Simulation summary

VO2 (I41/amd)
functional: DFT-PBEsol
near-Fermi-level density of states (DOS, window half-width ≈ 0.2 eV): 0.652 states/eV per atom
electron spin polarization in an energy window around EF: 99.17 %
max. atomic spin moment ms: 1.220 μB

SrZrSe3 (P63/mmc), at 2 GPa
functional: DFT-PBE
remark: doubtful
near-Fermi-level density of states (DOS, window half-width ≈ 0.2 eV): 0.237 states/eV per atom

HfTiSi2 (Cmmm)
functional: DFT-PBEsol
near-Fermi-level density of states (DOS, window half-width ≈ 0.2 eV): 0.485 states/eV per atom

Ni4Co2FeMn (Pmm2), biaxially strained by +0.75% in the (001) plane
functional: DFT-PBEsol
near-Fermi-level density of states (DOS, window half-width ≈ 0.2 eV): 1.051 states/eV per atom
electron spin polarization in an energy window around EF: -7.91 %
max. atomic spin moment ms: 2.760 μB
energy relative to the unstrained structure: 0.980 meV/atom
average in-plane stress (σxx + σyy)/2 (tensile > 0): 1.853 GPa

SnCuAg2 (Pmm2), biaxially strained by +1.6% in the (001) plane
functional: DFT-PBE
near-Fermi-level density of states (DOS, window half-width ≈ 0.2 eV): 0.271 states/eV per atom

NiVSi (F-43m)
functional: rev-vdW-DF2
near-Fermi-level density of states (DOS, window half-width ≈ 0.2 eV): 1.342 states/eV per atom
average band velocity magnitude at EF: 1.428 10⁵ m/s
electron spin polarization in an energy window around EF: 76.79 %
max. atomic spin moment ms: 0.730 μB

half-Heusler BiNiMg
functional: PW91
near-Fermi-level density of states (DOS, window half-width ≈ 0.2 eV): 0.477 states/eV per atom
average band velocity magnitude at EF: 6.809 10⁵ m/s

NiFeP (Pm), biaxially strained by -1% in the (010) plane
functional: DFT-PBEsol
remark: doubtful
near-Fermi-level density of states (DOS, window half-width ≈ 0.2 eV): 0.442 states/eV per atom
electron spin polarization in an energy window around EF: -57.66 %

WNbS4 (P-6m2), biaxially strained by -0.5% in the (0001) plane
functional: PBE+D3(BJ)
near-Fermi-level density of states (DOS, window half-width ≈ 0.2 eV): 0.417 states/eV per atom
energy relative to the unstrained structure: 0.787 meV/atom
average in-plane stress (σxx + σyy)/2 (tensile > 0): -1.383 GPa

WSiC2 (P3m1), shear strain of +4.5% between the [1-100] and [0001] directions
functional: DFT-PBE
near-Fermi-level density of states (DOS, window half-width ≈ 0.2 eV): 0.321 states/eV per atom

L10 ZnPt, (001) biaxial strain, ε∥ = +2%, ε⊥ = 0
functional: DFT-PBE
near-Fermi-level density of states (DOS, window half-width ≈ 0.2 eV): 0.226 states/eV per atom
average band velocity magnitude at EF: 10.59 10⁵ m/s
energy relative to the unstrained structure: 12.23 meV/atom
average in-plane stress (σxx + σyy)/2 (tensile > 0): 6.716 GPa

B2 CdAu (Pm-3m), biaxially strained by -0.5% in the (110) plane
functional: DFT (LDA)
near-Fermi-level density of states (DOS, window half-width ≈ 0.2 eV): 0.231 states/eV per atom
average band velocity magnitude at EF: 15.60 10⁵ m/s
energy relative to the unstrained structure: 0.610 meV/atom
average in-plane stress (σxx + σyy)/2 (tensile > 0): -1.145 GPa

FeLaO3 (Pm-3m)
functional: DFT (r2SCAN)
near-Fermi-level density of states (DOS, window half-width ≈ 0.2 eV): 0.307 states/eV per atom
electron spin polarization in an energy window around EF: -38.02 %
max. atomic spin moment ms: 3.601 μB
lab value: FeLaO3 (orthorhombic perovskite, Pnma): ordered moment = 4.6 μB (for Fe)

Al3Cu2Pt (Fmm2)
functional: MS2
near-Fermi-level density of states (DOS, window half-width ≈ 0.2 eV): 0.347 states/eV per atom

SiSn (Pm-3m)
functional: DFT-PBE
near-Fermi-level density of states (DOS, window half-width ≈ 0.2 eV): 0.553 states/eV per atom
average band velocity magnitude at EF: 13.13 10⁵ m/s
relative total energy (R3m phase taken as zero): 307.2 meV/atom

AgPtFe6 (P4/mmm)
functional: DFT (LDA)
near-Fermi-level density of states (DOS, window half-width ≈ 0.2 eV): 1.276 states/eV per atom
electron spin polarization in an energy window around EF: -26.27 %
max. atomic spin moment ms: 2.519 μB

cubic perovskite NbSrO3, biaxially strained by -2.25% in the (110) plane
functional: DFT (LDA)
near-Fermi-level density of states (DOS, window half-width ≈ 0.2 eV): 0.217 states/eV per atom
energy relative to the unstrained structure: 14.26 meV/atom
average in-plane stress (σxx + σyy)/2 (tensile > 0): -8.307 GPa

NiAs-type MoN (P63/mmc)
functional: PBE+D3(BJ)
near-Fermi-level density of states (DOS, window half-width ≈ 0.2 eV): 0.473 states/eV per atom
average band velocity magnitude at EF: 6.875 10⁵ m/s

umangite (Cu3Se2), shear strain of +2.25% between the [001] and [110] directions
functional: DFT (LDA)
near-Fermi-level density of states (DOS, window half-width ≈ 0.2 eV): 0.795 states/eV per atom

B2 AlRu, P = 6 GPa
functional: DFT (r2SCAN)
near-Fermi-level density of states (DOS, window half-width ≈ 0.2 eV): 0.730 states/eV per atom
average band velocity magnitude at EF: 5.989 10⁵ m/s
temperature of fusion (T_fus): 2896 K
lab value: AlRu (Pm-3m) at ambient pressure: melting point = 2000 °C (approximate)

ReMo2S6 (Cm)
functional: PBE+D3(BJ)
near-Fermi-level density of states (DOS, window half-width ≈ 0.2 eV): 0.487 states/eV per atom

PtCoGe2Si2 (R-3m)
functional: DFT-PBEsol
near-Fermi-level density of states (DOS, window half-width ≈ 0.2 eV): 0.232 states/eV per atom

MoTaSe4 (P-6m2), -1.2% axial strain in the [1-100] direction
functional: optB88-vdW
near-Fermi-level density of states (DOS, window half-width ≈ 0.2 eV): 0.439 states/eV per atom

FeCo2Pd (P4mm), +2.4% biaxial strain in the (110) plane
functional: DFT-PBEsol
near-Fermi-level density of states (DOS, window half-width ≈ 0.2 eV): 0.865 states/eV per atom
average band velocity magnitude at EF: 3.391 10⁵ m/s
electron spin polarization in an energy window around EF: -61.02 %
max. atomic spin moment ms: 2.850 μB

TiOCl (Pmmn), biaxially strained by -1.5% in the (001) plane
functional: DFT (r2SCAN)
near-Fermi-level density of states (DOS, window half-width ≈ 0.2 eV): 0.503 states/eV per atom

InLuLi2 (Fm-3m)
functional: r²SCAN+rVV10
near-Fermi-level density of states (DOS, window half-width ≈ 0.2 eV): 0.194 states/eV per atom
average band velocity magnitude at EF: 4.440 10⁵ m/s

In2CaSi2 (P4mm), (001) biaxial strain, ε∥ = +3%, ε⊥ = 0
functional: DFT-PBEsol
remark: doubtful
near-Fermi-level density of states (DOS, window half-width ≈ 0.2 eV): 0.209 states/eV per atom

Ti2LuScO6 (P-3m1), biaxially strained by +2.4% in the (10-10) plane
functional: DFT-PBE
near-Fermi-level density of states (DOS, window half-width ≈ 0.2 eV): 0.481 states/eV per atom
electron spin polarization in an energy window around EF: 55.99 %
max. atomic spin moment ms: 0.369 μB
average in-plane stress (σxx + σyy)/2 (tensile > 0): 5.808 GPa

TlMgLa2 (Fm-3m)
functional: LDA (VWN)
near-Fermi-level density of states (DOS, window half-width ≈ 0.2 eV): 0.978 states/eV per atom
average band velocity magnitude at EF: 2.380 10⁵ m/s

Sn2NF4I (Pmmm)
functional: DFT-PBE
near-Fermi-level density of states (DOS, window half-width ≈ 0.2 eV): 0.806 states/eV per atom

ZnMnO2 (P3m1), biaxially strained by +3% in the (0001) plane
functional: rSCAN
near-Fermi-level density of states (DOS, window half-width ≈ 0.2 eV): 0.060 states/eV per atom
electron spin polarization in an energy window around EF: 78.57 %
max. atomic spin moment ms: 4.460 μB

Ga4Sb3Bi (P-43m)
functional: DFT (r2SCAN)
near-Fermi-level density of states (DOS, window half-width ≈ 0.2 eV): 0.010 states/eV per atom